Relaxed structures from a DFT study of Co on Hf's site in HfO2 (Pca21)

They can include metastable forms and reference structures, such as a clean host or a free molecule. Learned potentials proposed many of the starting structures, and made any amorphous part.

A periodic cell (CoHf63O128, charge -3, atomic moments summing to 2 μB), relaxed in r2SCAN:
192
Lattice="0 10.0601 10.1175 0 10.0601 -10.1175 -10.4923 10.0601 0" pbc="T T T"
O -3.848 14.911 -8.856
O -6.458 15.282 -8.859
O -1.309 10.246 -8.84
O -9.071 19.887 -8.806
O -7.157 17.941 -8.285
O -1.949 12.964 -8.243
Hf -0.174 8.963 -7.648
Hf -2.768 11.21 -7.628
Hf -5.412 13.921 -7.597
Hf -8.052 16.282 -7.577
O -1.392 10.273 -6.316
O -4.043 14.905 -6.324
O -6.664 15.273 -6.326
O -9.266 19.892 -6.29
O -0.703 7.892 -5.77
O -3.31 12.226 -5.754
O -5.936 12.914 -5.795
O -8.561 17.247 -5.753
O -3.334 17.268 -5.786
O -5.953 17.948 -5.771
O -0.699 12.985 -5.643
O -8.494 22.238 -5.604
Hf -2.423 8.891 -5.066
Hf -5.056 11.239 -5.063
Hf -5.073 16.268 -5.055
Hf -7.706 18.952 -5.059
Hf -10.298 21.316 -5.08
Hf -7.691 13.912 -5.048
Hf -2.462 13.917 -5.034
Hf -10.325 16.27 -5.043
O -1.199 5.204 -3.786
O -3.818 9.876 -3.804
O -6.438 10.226 -3.816
O -1.2 10.263 -3.801
O -9.044 14.921 -3.795
O -3.831 14.919 -3.785
O -6.443 15.285 -3.793
O -1.205 15.282 -3.78
O -9.085 19.93 -3.782
O -3.834 19.929 -3.801
O -6.461 20.318 -3.797
O -9.072 24.973 -3.769
O -7.128 12.902 -3.29
O -1.907 17.917 -3.3
O -1.916 7.896 -3.247
O -4.536 12.233 -3.245
O -1.942 12.941 -3.198
O -9.794 17.273 -3.242
O -4.548 17.275 -3.248
O -7.176 17.955 -3.241
O -9.812 22.285 -3.201
O -7.172 23.003 -3.202
Hf -0.174 3.791 -2.461
Hf -2.788 6.202 -2.528
Hf -5.416 8.892 -2.526
Hf -0.172 8.9 -2.534
Hf -8.075 11.215 -2.525
Hf -2.793 11.234 -2.533
Hf -5.43 13.913 -2.52
Hf -0.179 13.924 -2.518
Hf -8.047 16.264 -2.522
Hf -2.793 16.285 -2.516
Hf -5.433 18.953 -2.526
Hf -8.056 21.307 -2.534
O -1.556 20.15 -1.39
O -1.427 5.273 -1.258
O -4.019 9.871 -1.274
O -6.601 10.295 -1.276
O -1.414 10.258 -1.273
O -4.044 14.906 -1.26
O -9.299 14.95 -1.264
O -6.674 15.276 -1.267
O -1.425 15.278 -1.258
O -9.296 19.942 -1.269
O -4.115 19.958 -1.268
O -6.697 20.309 -1.27
O -9.292 24.956 -1.251
O -8.519 12.325 -0.888
O -0.724 2.92 -0.726
O -3.337 7.219 -0.726
O -5.96 7.896 -0.734
O -0.705 7.908 -0.712
O -3.32 12.229 -0.714
O -5.918 12.948 -0.69
O -0.706 12.927 -0.702
O -8.588 17.279 -0.715
O -3.341 17.275 -0.724
O -5.966 17.945 -0.716
O -0.696 17.926 -0.705
O -8.574 22.296 -0.705
O -3.343 22.285 -0.712
O -5.955 22.99 -0.714
O -8.548 27.279 -0.664
Hf -2.397 3.821 0.006
Hf -5.078 6.212 -0.001
Hf -7.737 8.946 -0.018
Hf -2.453 8.893 -0.005
Hf -5.077 11.236 -0.009
Hf -7.731 13.889 0.008
Hf -2.457 13.921 0.002
Hf -10.341 16.264 0.003
Hf -5.075 16.265 0.003
Hf -7.709 18.947 -0.001
Hf -2.435 18.985 0.013
Hf -10.323 21.301 -0.005
Hf -5.093 21.302 0.004
Hf -7.699 23.99 0.001
Hf -10.313 26.335 0.029
Co -9.983 11.634 0.363
O -6.451 10.244 1.246
O -1.213 10.254 1.249
O -9.089 19.935 1.246
O -1.228 5.247 1.268
O -3.833 9.879 1.255
O -9.101 14.891 1.287
O -3.833 14.905 1.263
O -6.458 15.294 1.274
O -1.21 15.264 1.269
O -3.887 19.914 1.251
O -6.477 20.312 1.258
O -9.074 24.951 1.281
O -4.539 7.214 1.801
O -1.926 7.892 1.802
O -4.554 12.236 1.822
O -7.188 12.925 1.826
O -1.927 12.915 1.808
O -9.786 17.265 1.814
O -4.547 17.258 1.819
O -7.173 17.95 1.815
O -1.902 17.92 1.815
O -9.794 22.292 1.805
O -4.542 22.287 1.811
O -7.159 22.977 1.798
O -9.797 27.317 1.835
O -9.847 12.168 2.319
Hf -2.804 6.196 2.521
Hf -5.435 8.889 2.525
Hf -0.181 8.886 2.515
Hf -8.075 11.221 2.543
Hf -2.807 11.236 2.53
Hf -5.435 13.921 2.533
Hf -0.174 13.919 2.536
Hf -8.05 16.256 2.538
Hf -2.791 16.27 2.536
Hf -5.421 18.952 2.52
Hf -8.043 21.296 2.515
Hf -0.199 3.865 2.586
O -1.428 5.234 3.809
O -4.041 9.877 3.785
O -6.649 10.242 3.789
O -1.419 10.24 3.766
O -9.279 14.909 3.828
O -4.047 14.904 3.792
O -6.663 15.284 3.798
O -1.422 15.278 3.798
O -9.279 19.933 3.751
O -4.021 19.929 3.78
O -6.655 20.313 3.78
O -9.303 24.964 3.802
O -0.697 7.888 4.319
O -3.327 12.232 4.34
O -5.94 12.931 4.35
O -0.717 12.911 4.317
O -8.572 17.269 4.347
O -3.324 17.266 4.345
O -5.943 17.948 4.332
O -8.567 22.305 4.3
Hf -10.315 21.286 5.032
Hf -2.439 8.882 5.063
Hf -5.076 11.235 5.055
Hf -7.691 13.922 5.093
Hf -2.441 13.914 5.071
Hf -10.32 16.283 5.096
Hf -5.07 16.268 5.061
Hf -7.691 18.955 5.055
O -9.088 19.949 6.25
O -1.201 10.259 6.279
O -3.824 14.908 6.318
O -6.441 15.282 6.326
O -9.779 22.307 6.791
O -4.563 12.24 6.859
O -1.931 12.91 6.861
O -9.788 17.273 6.893
O -4.54 17.268 6.865
O -7.161 17.946 6.859
Hf -0.163 8.946 7.65
Hf -2.796 11.219 7.6
Hf -5.411 13.922 7.598
Hf -8.053 16.289 7.619
O -9.122 19.789 8.745
O -4.039 14.916 8.844
O -6.659 15.282 8.851

A periodic cell (CoHf63O128, charge +2, atomic moments summing to 1 μB), relaxed in r2SCAN:
192
Lattice="0 10.0601 10.1175 0 10.0601 -10.1175 -10.4923 10.0601 0" pbc="T T T"
O -0.949 10.197 -8.987
O -3.858 14.941 -8.813
O -6.454 15.282 -8.838
O -8.999 19.901 -8.772
O -1.845 12.895 -8.378
O -7.153 17.945 -8.308
Hf -0.125 8.849 -7.56
Hf -2.778 11.286 -7.555
Hf -5.434 13.929 -7.554
Hf -8.033 16.25 -7.579
O -1.402 10.239 -6.385
O -4.041 14.913 -6.304
O -6.667 15.27 -6.306
O -9.253 19.932 -6.295
O -0.703 7.892 -5.761
O -3.339 12.245 -5.79
O -5.955 12.912 -5.769
O -0.72 12.891 -5.813
O -8.575 17.269 -5.782
O -3.329 17.271 -5.767
O -5.95 17.939 -5.771
O -8.574 22.316 -5.777
Hf -2.448 8.892 -5.065
Hf -7.697 13.899 -5.052
Hf -10.31 16.278 -5.066
Hf -10.311 21.289 -5.053
Hf -5.077 11.23 -5.049
Hf -2.452 13.922 -5.041
Hf -5.074 16.269 -5.029
Hf -7.688 18.94 -5.033
O -1.183 5.236 -3.782
O -3.839 9.868 -3.793
O -1.213 10.24 -3.822
O -6.472 10.259 -3.784
O -9.074 14.907 -3.8
O -3.83 14.898 -3.779
O -6.455 15.259 -3.779
O -1.204 15.252 -3.795
O -9.076 19.928 -3.781
O -3.818 19.923 -3.788
O -6.444 20.313 -3.778
O -9.07 24.961 -3.786
O -1.921 7.873 -3.256
O -1.919 12.897 -3.258
O -1.886 17.913 -3.291
O -9.787 22.289 -3.257
O -4.551 12.233 -3.248
O -7.179 12.903 -3.23
O -9.772 17.261 -3.246
O -4.538 17.262 -3.232
O -7.155 17.948 -3.239
O -7.155 22.976 -3.242
Hf -0.09 3.882 -2.628
Hf -8.044 11.188 -2.578
Hf -2.772 6.192 -2.493
Hf -5.412 8.878 -2.533
Hf -0.178 8.882 -2.535
Hf -2.807 11.232 -2.519
Hf -5.426 13.911 -2.517
Hf -0.173 13.899 -2.517
Hf -8.031 16.286 -2.52
Hf -2.785 16.263 -2.53
Hf -5.409 18.961 -2.508
Hf -8.039 21.29 -2.516
O -1.568 20.135 -1.391
O -4.066 9.872 -1.257
O -1.433 10.22 -1.276
O -9.249 14.896 -1.268
O -6.625 15.319 -1.254
O -1.425 15.257 -1.263
O -9.304 19.919 -1.251
O -9.285 24.956 -1.263
O -1.386 4.955 -1.239
O -6.719 10.263 -1.249
O -4.049 14.889 -1.247
O -4.097 19.978 -1.247
O -6.688 20.31 -1.248
O -0.733 7.809 -0.761
O -3.307 7.17 -0.696
O -5.938 7.904 -0.721
O -3.378 12.252 -0.73
O -10.384 12.57 -0.724
O -6.114 12.866 -0.73
O -0.725 12.895 -0.722
O -8.564 17.25 -0.699
O -3.321 17.279 -0.741
O -0.701 17.895 -0.724
O -5.947 17.957 -0.705
O -8.573 22.297 -0.718
O -3.19 22.322 -0.726
O -5.915 22.978 -0.717
O -8.571 27.335 -0.731
O -8.927 12.365 -0.647
Hf -5.098 6.224 0.014
Hf -7.672 8.853 0.012
Hf -2.453 8.882 0.008
Hf -5.082 11.235 0.018
Hf -2.456 13.914 0.013
Hf -10.308 16.255 0.019
Hf -5.036 16.296 0
Hf -7.685 18.943 0.017
Hf -2.423 18.944 -0.008
Hf -10.312 21.294 0.009
Hf -5.048 21.306 0.023
Hf -7.689 23.97 0.005
Hf -10.316 26.299 0.003
Hf -2.582 3.916 0.103
Hf -7.634 14.065 0.059
Co -9.997 11.052 0.356
O -1.194 10.236 1.248
O -1.223 5.226 1.274
O -3.818 9.886 1.262
O -6.429 10.248 1.288
O -9.093 14.889 1.293
O -3.823 14.922 1.282
O -6.453 15.301 1.268
O -1.202 15.282 1.271
O -9.05 19.938 1.278
O -3.716 20 1.275
O -6.389 20.301 1.271
O -9.064 24.945 1.267
O -4.532 7.223 1.812
O -1.907 7.897 1.808
O -9.764 12.132 1.849
O -4.539 12.252 1.801
O -7.171 12.931 1.796
O -1.909 12.915 1.811
O -9.779 17.265 1.797
O -4.505 17.296 1.795
O -7.152 17.955 1.844
O -1.885 17.98 1.835
O -9.778 22.287 1.819
O -4.487 22.36 1.791
O -7.14 22.964 1.806
O -9.763 27.305 1.806
Hf -0.174 3.868 2.548
Hf -0.16 8.895 2.532
Hf -2.785 11.237 2.533
Hf -0.164 13.912 2.534
Hf -2.774 16.281 2.543
Hf -8.025 21.295 2.539
Hf -2.789 6.248 2.573
Hf -5.399 8.887 2.554
Hf -7.957 11.251 2.614
Hf -5.398 13.925 2.559
Hf -8.049 16.29 2.573
Hf -5.394 18.945 2.554
O -1.412 5.194 3.789
O -4.022 9.883 3.796
O -6.633 10.238 3.829
O -1.398 10.252 3.772
O -9.292 14.911 3.811
O -4.027 14.907 3.813
O -6.653 15.281 3.798
O -1.41 15.278 3.806
O -9.269 19.918 3.818
O -4.032 19.949 3.798
O -6.65 20.304 3.803
O -9.279 24.962 3.796
O -0.706 7.871 4.307
O -3.316 12.242 4.344
O -5.957 12.899 4.322
O -0.693 12.923 4.347
O -3.329 17.274 4.337
O -8.56 22.286 4.322
O -8.571 17.262 4.353
O -5.941 17.948 4.356
Hf -10.317 21.293 5.046
Hf -2.426 8.894 5.064
Hf -5.053 11.235 5.084
Hf -7.688 13.934 5.08
Hf -2.436 13.912 5.08
Hf -10.326 16.276 5.096
Hf -5.055 16.266 5.083
Hf -7.687 18.936 5.066
O -1.181 10.242 6.287
O -6.438 15.273 6.326
O -3.797 14.907 6.352
O -9.066 19.901 6.378
O -9.719 22.307 6.802
O -4.518 12.253 6.862
O -1.829 12.901 6.894
O -9.782 17.263 6.881
O -4.514 17.253 6.897
O -7.141 17.939 6.869
Hf -0.202 8.9 7.646
Hf -2.772 11.224 7.582
Hf -5.414 13.915 7.598
Hf -8.049 16.265 7.591
O -4.062 14.917 8.886
O -6.668 15.283 8.863
O -9.332 20.024 8.992

A periodic cell (CoHf63O128, charge -5), relaxed in r2SCAN with forces of up to 0.10 eV/Å left:
192
Lattice="0 10.0601 10.1175 0 10.0601 -10.1175 -10.4923 10.0601 0" pbc="T T T"
O -3.857 14.875 -8.889
O -6.471 15.267 -8.874
O -1.396 10.218 -8.789
O -9.043 19.805 -8.776
O -7.137 17.913 -8.288
O -2.078 13.013 -7.957
Hf -0.184 8.968 -7.669
Hf -2.813 11.178 -7.57
Hf -5.4 13.918 -7.621
Hf -8.054 16.268 -7.599
O -1.405 10.263 -6.281
O -4.043 14.897 -6.334
O -6.663 15.267 -6.339
O -9.302 19.916 -6.297
O -0.708 7.896 -5.775
O -5.931 12.914 -5.789
O -8.56 17.26 -5.781
O -3.345 17.278 -5.775
O -5.954 17.941 -5.77
O -3.325 12.177 -5.665
O -0.674 12.951 -5.653
O -8.543 22.247 -5.69
Hf -7.689 13.895 -5.067
Hf -2.441 13.898 -5.071
Hf -10.316 16.278 -5.083
Hf -5.065 16.261 -5.059
Hf -7.698 18.95 -5.058
Hf -2.432 8.864 -5.048
Hf -5.078 11.233 -5.042
Hf -10.315 21.293 -5.046
O -9.034 14.946 -3.856
O -1.211 5.231 -3.823
O -3.82 9.86 -3.792
O -6.437 10.2 -3.81
O -1.2 10.23 -3.772
O -3.826 14.902 -3.805
O -6.441 15.278 -3.8
O -1.209 15.257 -3.784
O -9.068 19.928 -3.785
O -3.79 19.968 -3.764
O -6.44 20.317 -3.792
O -9.085 24.95 -3.786
O -7.137 12.888 -3.3
O -9.789 17.276 -3.278
O -4.551 17.273 -3.253
O -1.909 17.887 -3.306
O -7.166 17.964 -3.25
O -1.929 7.872 -3.233
O -4.557 12.205 -3.211
O -1.943 12.915 -3.214
O -9.812 22.27 -3.201
O -7.188 22.976 -3.244
Hf -0.193 3.832 -2.572
Hf -2.805 6.157 -2.511
Hf -5.42 8.87 -2.523
Hf -0.183 8.856 -2.514
Hf -8.101 11.208 -2.489
Hf -2.801 11.217 -2.531
Hf -5.456 13.894 -2.515
Hf -0.191 13.91 -2.53
Hf -8.033 16.258 -2.544
Hf -2.804 16.264 -2.53
Hf -5.402 18.969 -2.52
Hf -8.053 21.294 -2.534
O -9.289 14.953 -1.353
O -1.596 20.057 -1.389
O -1.406 5.186 -1.251
O -4.024 9.85 -1.269
O -1.426 10.236 -1.259
O -6.597 10.27 -1.278
O -4.061 14.886 -1.275
O -6.689 15.269 -1.27
O -1.444 15.256 -1.274
O -9.31 19.929 -1.276
O -6.711 20.294 -1.272
O -9.319 24.936 -1.264
O -0.976 2.586 -1.225
O -4.13 19.977 -1.24
O -8.55 12.212 -0.829
O -3.332 7.206 -0.725
O -5.964 7.865 -0.749
O -0.716 7.868 -0.708
O -3.334 12.214 -0.72
O -5.956 12.919 -0.717
O -0.721 12.906 -0.717
O -8.605 17.278 -0.748
O -3.359 17.256 -0.736
O -5.974 17.937 -0.724
O -0.71 17.897 -0.694
O -8.586 22.28 -0.721
O -5.977 22.974 -0.736
O -8.551 27.242 -0.654
O -3.367 22.285 -0.596
Hf -5.078 6.177 -0.011
Hf -7.75 8.921 -0.023
Hf -2.46 8.87 0.008
Hf -5.096 11.226 -0.024
Hf -7.822 13.852 0.022
Hf -2.47 13.906 -0.013
Hf -10.331 16.194 0.005
Hf -5.105 16.241 -0.012
Hf -7.73 18.933 -0.017
Hf -2.474 18.962 0.032
Hf -10.337 21.282 -0.014
Hf -5.114 21.303 0.023
Hf -7.715 23.973 -0.009
Hf -10.324 26.321 0.023
Hf -2.137 3.673 0.151
Co -10.325 12.639 0.256
O -6.462 10.235 1.246
O -3.842 14.89 1.24
O -1.223 15.242 1.241
O -9.103 19.934 1.232
O -1.276 5.345 1.32
O -3.853 9.865 1.259
O -1.225 10.259 1.255
O -9.031 15.041 1.279
O -6.446 15.282 1.276
O -3.937 19.88 1.269
O -6.51 20.308 1.257
O -9.082 24.937 1.262
O -4.543 7.203 1.799
O -1.958 7.922 1.832
O -4.56 12.23 1.79
O -7.179 12.896 1.805
O -1.939 12.904 1.791
O -4.562 17.25 1.806
O -9.793 17.307 1.814
O -1.903 17.883 1.801
O -7.174 17.959 1.791
O -9.796 22.291 1.774
O -7.165 22.969 1.785
O -9.812 27.291 1.838
O -4.592 22.236 1.866
O -9.739 12.257 2.04
Hf -0.206 3.858 2.524
Hf -2.822 6.182 2.511
Hf -5.439 8.879 2.53
Hf -0.2 8.881 2.526
Hf -8.095 11.179 2.505
Hf -2.822 11.225 2.519
Hf -5.455 13.9 2.512
Hf -0.173 13.911 2.506
Hf -2.813 16.259 2.508
Hf -5.437 18.949 2.514
Hf -8.054 21.287 2.5
Hf -8.035 16.294 2.556
O -9.294 19.943 3.745
O -1.428 5.259 3.832
O -4.056 9.88 3.801
O -6.666 10.233 3.793
O -1.444 10.256 3.786
O -9.276 14.919 3.804
O -4.064 14.908 3.756
O -6.669 15.267 3.794
O -1.415 15.294 3.756
O -4.041 19.906 3.801
O -6.668 20.308 3.78
O -9.301 24.963 3.769
O -0.699 7.901 4.332
O -3.36 12.254 4.279
O -0.711 12.914 4.258
O -3.329 17.256 4.325
O -5.964 17.929 4.314
O -8.568 22.309 4.264
O -5.95 12.919 4.354
O -8.59 17.278 4.363
Hf -2.459 13.926 4.989
Hf -5.077 16.258 5.049
Hf -10.326 21.293 5.033
Hf -2.448 8.896 5.096
Hf -5.048 11.242 5.091
Hf -7.716 13.906 5.057
Hf -10.342 16.268 5.073
Hf -7.703 18.961 5.066
O -9.084 19.958 6.245
O -1.156 10.246 6.304
O -3.826 14.903 6.27
O -6.46 15.281 6.312
O -1.936 12.903 6.657
O -9.736 22.349 6.731
O -4.532 17.266 6.835
O -4.531 12.253 6.897
O -9.803 17.248 6.895
O -7.168 17.926 6.853
Hf -5.433 13.928 7.579
Hf -8.07 16.273 7.605
Hf -0.173 8.916 7.659
Hf -2.696 11.349 7.728
O -9.097 19.705 8.712
O -4.137 14.994 8.751
O -6.712 15.252 8.841

A periodic cell (CoHf31O64, charge -5), relaxed in r2SCAN with forces of up to 0.26 eV/Å left:
96
Lattice="10.4923 0 0 5.2462 -10.0601 0 5.2462 0 -10.1175" pbc="T T T"
Hf 18.57 -6.262 -10.098
Hf 15.889 -3.9 -10.104
Hf 10.596 -3.829 -10.1
Hf 13.199 -6.43 -9.957
O 14.563 -9.952 -8.906
O 6.595 -0.253 -8.864
O 11.845 -0.252 -8.907
O 19.633 -9.953 -8.838
O 11.842 -5.328 -8.784
O 17.124 -5.247 -8.818
O 14.506 -4.891 -8.823
O 9.241 -4.837 -8.824
O 16.432 -7.932 -8.309
O 5.936 -2.881 -8.295
O 11.198 -2.923 -8.269
O 13.827 -2.264 -8.29
O 8.575 -2.203 -8.305
O 8.552 -7.185 -8.218
O 13.835 -7.162 -8.089
Hf 18.223 -8.955 -7.671
Hf 12.854 -8.896 -7.683
Hf 5.045 -1.127 -7.658
Hf 15.594 -6.22 -7.554
Hf 7.68 -3.868 -7.588
Hf 12.949 -3.927 -7.571
Hf 10.314 -1.205 -7.625
Hf 10.285 -6.243 -7.486
O 11.043 -8.076 -7.414
O 14.362 -9.904 -6.41
O 11.759 -0.244 -6.407
O 9.108 -9.88 -6.348
O 11.725 -5.262 -6.258
O 6.456 -5.233 -6.283
O 9.076 -4.854 -6.304
O 14.348 -4.846 -6.284
O 6.518 -0.296 -6.341
O 7.209 -7.927 -5.829
O 7.192 -2.899 -5.766
O 12.429 -2.897 -5.762
O 4.568 -2.195 -5.765
O 9.816 -2.198 -5.783
O 15.103 -7.19 -5.742
O 9.8 -7.082 -5.561
O 12.589 -7.994 -5.448
Hf 15.934 -8.934 -5.151
Hf 10.734 -8.84 -5.176
Hf 8.052 -1.182 -5.099
Hf 13.328 -1.189 -5.086
Hf 8.016 -6.24 -5
Hf 5.431 -3.878 -4.991
Hf 10.681 -3.88 -5.012
Hf 13.375 -6.225 -4.949
O 9.309 -9.896 -3.881
O 14.533 -9.887 -3.886
O 11.888 -0.224 -3.902
O 9.32 -4.857 -3.759
O 6.66 -0.215 -3.828
O 6.742 -5.189 -3.747
O 11.941 -5.236 -3.747
O 14.588 -4.878 -3.737
O 5.929 -7.937 -3.425
O 8.586 -7.241 -3.265
O 3.324 -2.194 -3.267
O 8.57 -2.221 -3.302
O 11.163 -7.929 -3.182
O 11.194 -2.88 -3.235
O 5.96 -2.846 -3.242
O 13.858 -7.2 -3.125
Hf 12.938 -8.911 -2.565
Hf 5.08 -1.146 -2.584
Hf 7.64 -8.933 -2.534
Hf 10.267 -6.25 -2.495
Hf 12.954 -3.87 -2.476
Hf 10.294 -1.153 -2.532
Hf 7.705 -3.862 -2.45
Hf 5.179 -6.412 -2.28
O 14.19 -10.049 -1.438
O 9.164 -9.859 -1.365
O 1.309 -0.369 -1.416
O 6.43 -0.213 -1.301
O 6.959 -7.484 -1.25
O 11.668 -5.268 -1.239
O 6.364 -5.058 -1.233
O 9.04 -4.905 -1.234
O 3.785 -4.822 -1.218
O 4.516 -2.168 -0.755
O 12.394 -7.942 -0.694
O 9.737 -7.248 -0.659
O 1.897 -2.912 -0.679
O 7.145 -2.831 -0.669
O 9.771 -2.242 -0.742
O 4.484 -7.148 -0.61
Co 6.702 -8.853 -0.008
Hf 10.649 -8.946 -0.04
Hf 2.757 -1.081 -0.047
Hf 8.074 -1.141 -0.018

A periodic cell (CoHf31O64, charge -4, atomic moments summing to 1.2 μB), relaxed in r2SCAN with forces of up to 0.22 eV/Å left:
96
Lattice="10.4923 0 0 5.2462 -10.0601 0 5.2462 0 -10.1175" pbc="T T T"
Hf 13.263 -6.193 -10.1
Hf 18.57 -6.214 -10.094
Hf 10.639 -3.851 -10.104
Hf 15.916 -3.851 -10.084
Hf 13.294 -1.165 -10.078
Hf 8.012 -1.138 -10.087
O 14.521 -9.882 -8.874
O 11.838 -0.225 -8.879
O 19.663 -9.94 -8.834
O 11.883 -5.237 -8.82
O 17.137 -5.233 -8.818
O 9.263 -4.822 -8.826
O 14.524 -4.849 -8.828
O 6.717 -0.29 -8.728
O 16.433 -7.909 -8.321
O 8.559 -7.179 -8.277
O 13.802 -7.214 -8.311
O 5.935 -2.872 -8.277
O 11.197 -2.875 -8.281
O 8.597 -2.216 -8.267
O 13.83 -2.234 -8.29
O 11.182 -7.9 -7.827
Hf 18.231 -8.929 -7.676
Hf 12.873 -8.897 -7.582
Hf 15.561 -6.219 -7.593
Hf 12.933 -3.869 -7.555
Hf 10.3 -1.18 -7.605
Hf 5.083 -1.093 -7.642
Hf 10.276 -6.221 -7.502
Hf 7.677 -3.872 -7.549
O 14.332 -9.893 -6.364
O 11.736 -0.214 -6.373
O 9.099 -9.844 -6.327
O 6.399 -5.218 -6.287
O 11.683 -5.217 -6.268
O 9.018 -4.859 -6.267
O 14.307 -4.843 -6.306
O 6.452 -0.207 -6.263
O 7.205 -7.896 -5.914
O 15.013 -7.214 -5.837
O 7.166 -2.841 -5.761
O 4.538 -2.163 -5.772
O 9.801 -2.172 -5.769
O 12.418 -2.859 -5.747
O 12.492 -7.945 -5.579
O 9.775 -7.149 -5.628
Hf 10.676 -8.866 -5.052
Hf 15.952 -8.882 -5.137
Hf 13.314 -1.15 -5.055
Hf 8.047 -1.148 -5.052
Hf 7.965 -6.278 -4.951
Hf 13.31 -6.2 -5.013
Hf 5.417 -3.832 -5.018
Hf 10.657 -3.839 -4.996
O 14.539 -9.81 -3.855
O 11.881 -0.144 -3.851
O 9.312 -9.901 -3.828
O 11.928 -5.208 -3.757
O 6.732 -5.073 -3.78
O 14.562 -4.854 -3.772
O 6.681 -0.181 -3.768
O 9.316 -4.831 -3.746
O 6.118 -7.617 -3.635
O 8.596 -2.159 -3.278
O 11.181 -7.894 -3.188
O 8.584 -7.194 -3.175
O 13.83 -7.177 -3.216
O 5.949 -2.799 -3.224
O 11.211 -2.833 -3.219
O 3.322 -2.168 -3.241
Hf 12.958 -8.879 -2.525
Hf 10.31 -6.206 -2.5
Hf 7.721 -3.803 -2.498
Hf 12.941 -3.837 -2.488
Hf 5.061 -1.123 -2.513
Hf 10.335 -1.058 -2.479
Hf 7.524 -8.853 -2.432
Hf 5.091 -6.308 -2.43
O 14.171 -10.013 -1.345
O 9.084 -9.816 -1.27
O 6.449 -5.177 -1.251
O 1.365 -0.398 -1.264
O 6.41 -0.173 -1.26
O 11.701 -5.221 -1.245
O 3.84 -4.789 -1.242
O 9.071 -4.824 -1.24
Co 5.367 -8.844 -0.976
O 12.412 -7.898 -0.695
O 7.182 -7.791 -0.738
O 9.813 -7.157 -0.67
O 4.486 -7.118 -0.695
O 7.146 -2.852 -0.688
O 4.533 -2.151 -0.699
O 9.788 -2.196 -0.704
O 1.944 -2.916 -0.643
Hf 10.635 -8.889 -0.019

A periodic cell (CoHf31O64, charge +3), relaxed in HSE06 with forces of up to 0.41 eV/Å left:
96
Lattice="10.4923 0 0 5.2462 -10.0601 0 5.2462 0 -10.1175" pbc="T T T"
Hf 15.952 -8.882 -10.074
Hf 13.295 -6.245 -10.094
Hf 10.695 -3.928 -10.101
Hf 13.248 -1.255 -10.074
Hf 18.46 -6.19 -10.024
Hf 8.157 -1.313 -9.977
Co 10.763 -8.71 -9.83
O 6.668 -0.079 -9.073
O 19.908 -9.726 -8.935
O 14.522 -4.845 -8.864
O 14.624 -9.915 -8.84
O 11.91 -5.25 -8.839
O 17.128 -5.178 -8.842
O 9.268 -4.815 -8.845
O 11.995 -0.161 -8.796
O 16.49 -7.839 -8.358
O 6.036 -2.776 -8.39
O 11.215 -7.909 -8.251
O 13.862 -7.216 -8.318
O 11.252 -2.846 -8.348
O 13.875 -2.142 -8.336
O 8.548 -7.127 -8.226
O 8.645 -2.164 -8.204
Hf 5.109 -1.121 -7.654
Hf 13.015 -8.909 -7.622
Hf 10.323 -6.171 -7.561
Hf 15.576 -6.189 -7.56
Hf 12.966 -3.854 -7.579
Hf 18.224 -8.834 -7.535
Hf 7.699 -3.856 -7.542
Hf 10.423 -1.177 -7.505
O 9.117 -9.866 -6.361
O 6.514 -0.198 -6.427
O 14.371 -9.859 -6.329
O 6.47 -5.195 -6.319
O 11.738 -5.216 -6.325
O 9.116 -4.824 -6.321
O 14.34 -4.844 -6.323
O 11.741 -0.164 -6.218
O 7.162 -7.876 -5.756
O 12.428 -7.903 -5.814
O 9.791 -7.192 -5.778
O 15.052 -7.203 -5.769
O 7.168 -2.857 -5.774
O 12.412 -2.831 -5.822
O 4.551 -2.14 -5.832
O 9.823 -2.152 -5.728
Hf 10.675 -8.9 -5.117
Hf 8.053 -6.185 -5.072
Hf 13.293 -6.218 -5.068
Hf 10.689 -3.871 -5.069
Hf 5.406 -3.8 -5.058
Hf 8.044 -1.156 -5.096
Hf 15.902 -8.87 -4.994
Hf 13.312 -1.173 -5.036
O 14.504 -9.891 -3.788
O 9.28 -9.845 -3.802
O 6.646 -5.227 -3.796
O 11.926 -5.246 -3.784
O 9.288 -4.842 -3.795
O 14.536 -4.846 -3.803
O 6.626 -0.203 -3.843
O 11.924 -0.228 -3.572
O 11.201 -7.872 -3.304
O 8.585 -7.176 -3.261
O 11.235 -2.917 -3.281
O 3.376 -2.235 -3.314
O 8.569 -2.21 -3.294
O 5.998 -7.864 -3.235
O 13.88 -7.224 -3.238
O 5.962 -2.877 -3.227
Hf 12.866 -8.847 -2.613
Hf 5.116 -6.166 -2.613
Hf 10.262 -1.321 -2.616
Hf 7.756 -8.807 -2.525
Hf 10.333 -6.18 -2.535
Hf 7.705 -3.888 -2.534
Hf 12.974 -3.889 -2.527
Hf 5.043 -1.196 -2.529
O 8.897 -10.034 -1.274
O 14.237 -9.916 -1.28
O 9.081 -4.886 -1.257
O 6.446 -0.179 -1.26
O 15.609 -9.726 -1.198
O 6.467 -5.33 -1.25
O 11.691 -5.189 -1.234
O 3.844 -5.022 -1.25
O 12.448 -7.856 -0.762
O 9.703 -7.326 -0.802
O 1.87 -2.745 -0.825
O 9.753 -2.174 -0.776
O 7.175 -2.916 -0.723
O 4.552 -2.276 -0.733
O 7.083 -8.071 -0.6
O 4.661 -7.406 -0.346
Hf 10.646 -3.83 -0.005
